DFT results

r²SCAN+rVV10 run on TlSe-type KInS2 (space group I4/mcm) finished: volume = 24.9 Å³ per atom [experimental value: KInS2 (C2/c): volume = 27.91 Å³/atom (diffraction)]
r²SCAN run on TiGeO4 (space group Pmmm) finished: volume = 9.9 Å³ per atom